Task: estimate the PET-OMAD-S (machine-learned potential) result for Mg2GaVP4 in I-4 (remark: without LO-TO splitting).
Answer: highest zone-center phonon 421 cm-1

Task: estimate the r²SCAN result for VCr3Si4 in R3 (+0.8% biaxial strain in the (0001) plane).
Answer: density of states within about 0.2 eV of the Fermi level 0.835 states/eV per atom

Q: What does GGA-PBE give for rhombohedral C in R-3, rhombohedral?
A: The density is 3.544 g/cm³, the mean distance to the nearest neighbour is 1.495 Å, the lattice constant a is 6.350 Å, the lattice constant c is 3.868 Å and the shortest distance from C to another atom is 1.480 Å.
In experiments on C (hexagonal, P63/mmc), the density is 2.26 g/cm³ (293 K).

Q: What does r2SCAN+rVV10 give for rhombohedral SnGeSb2Te5 in R3m, rhombohedral (-1.2% biaxial strain in the (0001) plane)?
A: The volume is 31 Å³/atom.

Task: estimate the LDA result for trigonal TiS2 in P-3m1, trigonal (+3% biaxial strain in the (0001) plane).
Answer: volume 18 Å³/atom
In the lab, unstrained TiS2 (P-3m1) shows a volume of 18.96 Å³/atom (diffraction).

Q: What does MACE-MPA-0 (machine-learned potential) give for β-CoAl (remark: without LO-TO splitting)?
A: The highest zone-center phonon is 289 cm-1.

Q: What does GGA-PBE give for trigonal HfTi3AlN3 in P-3m1, trigonal (+0.5% uniaxial strain along [0001])?
A: The volume is 12 Å³/atom.

Q: What does SevenNet-l3i5 (machine-learned potential) give for InGa2AlS6 in R3 (remark: without LO-TO splitting)?
A: The highest zone-center phonon is 343 cm-1.

Task: estimate the GGA-PBE result for monoclinic SnGeSb4Te8 in C2/m, monoclinic (-2.4% biaxial strain in the (100) plane).
Answer: density of states within about 0.4 eV of the Fermi level 0.438 states/eV per atom, energy relative to the unstrained cell 6.776 meV/atom and mean in-plane stress, positive in tension -1.403 GPa

Task: estimate the PBE+D3 result for monoclinic MgSn3O4 in Cm, monoclinic (remark: doubtful: it includes the strain energy of another functional's geometry).
Answer: formation energy -1.4 eV/atom

Task: estimate the optB88-vdW result for cubic perovskite CaTiO3.
Answer: Poisson's ratio (Hill average) 0.255, longitudinal speed of sound in a polycrystal 9.162 km/s, transverse speed of sound in a polycrystal 5.254 km/s and elastic Debye temperature 767.1 K
As measured, CaTiO3 (orthorhombic, Pnma) has a longitudinal speed of sound of 8.84 km/s (polycrystal). As measured, CaTiO3 (perovskite, Pnma) has a Poisson's ratio of 0.25, a transverse speed of sound of 5.07 km/s (isotropic aggregate) and a Debye temperature of 750 K (from elastic constants, from room-temperature mean sound velocity).

Q: What does r²SCAN give for Ca2InMnO5 in Ima2?
A: The largest spin moment on one atom is 3.750 μB.

Q: What does GGA-PBEsol give for monoclinic Nb2PtNiSi2 in P2_1/m, monoclinic?
A: The density of states within about 0.4 eV of the Fermi level is 0.519 states/eV per atom.

Task: estimate the GGA-PBEsol result for trigonal HfW2N3 in P-3m1, trigonal.
Answer: density of states within about 0.4 eV of the Fermi level 0.541 states/eV per atom

Q: What does GGA-PBEsol give for tetragonal ZrO2 in P4_2/nmc, tetragonal (-0.75% uniaxial strain along [110])?
A: The volume is 11 Å³/atom.
Experiment gives unstrained ZrO2 (P42/nmc) a volume of 11.13 Å³/atom (diffraction).

Task: estimate the GGA-PBEsol result for ZnTe in F-43m (+2% biaxial strain in the (001) plane).
Answer: volume 28 Å³/atom
Experimentally, unstrained ZnTe (F-43m) has a volume of 28.22 Å³/atom (diffraction).